First-principles data

1. LiMnFeF₆ in P321, #150: r²SCAN+U E_form -2.90 eV per atom
2. Ni₂PtAu in P4/nmm, #129: DFT (r2SCAN) E_form -0.01 eV per atom
3. KAgInBr₆ in P312, #149: r²SCAN+rVV10 E_form -0.95 eV per atom
4. hexagonal Na₃Bi in P6₃/mmc, #194: r²SCAN+rVV10 E_form -0.49 eV per atom; vs measured: formation enthalpy = -180 kJ/mol (powder, experimental enthalpy quoted from thermochemical tables)
5. Zr₆CuIn₂ in P-62m, #189: DFT (r2SCAN) E_form -0.23 eV per atom
6. Sr₄Al₃Sn in Pmm2, #25: DFT (r2SCAN) E_form -0.39 eV per atom
7. Sr₆AsP₂Cl₃ in C2/m, #12: r²SCAN+rVV10 E_form -1.98 eV per atom
8. CaFe₂Ni₃ in P6/mmm, #191: DFT (r2SCAN) E_form -0.08 eV per atom
9. Th(TeO₃)₂ in P2₁/c, #14: DFT (r2SCAN) E_form -2.13 eV per atom
10. K₃Sr₂NpSe₆ in C2/m, #12: r²SCAN+rVV10 E_form -1.77 eV per atom
11. TlBa₂Cu₂CmO₇ in Pmm2, #25: r²SCAN+U E_form -2.07 eV per atom
12. Ti8Rh3Pd in P4/mmm: DFT (r2SCAN) E_form -0.61 eV per atom
13. C₂H₉N₅O₇ in P-1, #2: r²SCAN+rVV10 E_form -0.29 eV per atom
14. Cs₂LiYbAt₆ in Fm-3m, #225: r²SCAN+rVV10 E_form -1.33 eV per atom
15. Zn₃Ga₂Se₆ in R3, #146: DFT (r2SCAN) E_form -0.78 eV per atom
16. Rb₂KNiBr₆ in P2₁/c, #14: r²SCAN+U+rVV10 E_form -1.32 eV per atom
17. Cs₃AuS in Pnma, #62: r²SCAN+rVV10 E_form -0.84 eV per atom
18. Ti₂RuPd in P4/mmm, #123: DFT (r2SCAN) E_form -0.60 eV per atom
19. Sr4Bi2Sb in I-42d: r²SCAN+rVV10 E_form -1.14 eV per atom
20. K₃NdDy₂O₆ in C2/m, #12: DFT (r2SCAN) E_form -2.96 eV per atom
21. Y2Te in Pnma: r²SCAN+rVV10 E_form -1.02 eV per atom
22. Ti2Te3Se in P-3m1: r²SCAN+rVV10 E_form -0.94 eV per atom
23. SrPd₂Sn₂ in C2/m, #12: DFT (r2SCAN) E_form -0.74 eV per atom
24. Ca₂TiNi₃As₄ in P-4m2, #115: DFT (r2SCAN) E_form -0.81 eV per atom
25. Cu₃ZnW₄O₁₆ in P1, #1: r²SCAN+U E_form -1.83 eV per atom
26. YScTe₂ in R-3m, #166: r²SCAN+rVV10 E_form -1.41 eV per atom
27. Ag₂UV₂Se₆ in C2/m, #12: DFT (r2SCAN) E_form -0.92 eV per atom
28. Y₃Ag₃HfTe₈ in R-3m, #166: r²SCAN+rVV10 E_form -0.99 eV per atom
29. NbFe6Ge6 in P6/mmm: DFT (r2SCAN) E_form -0.11 eV per atom
30. Ra₂Cu₂VF₁₂ in P-1, #2: r²SCAN+U E_form -3.07 eV per atom
31. AgZn3 in Imm2: DFT (r2SCAN) E_form -0.03 eV per atom; vs measured: AgZn3 (P63/mmc): formation enthalpy = -21.8 kJ/mol (298 K)
32. Hf₆ZnSe₂ in P-62m, #189: DFT (r2SCAN) E_form -0.57 eV per atom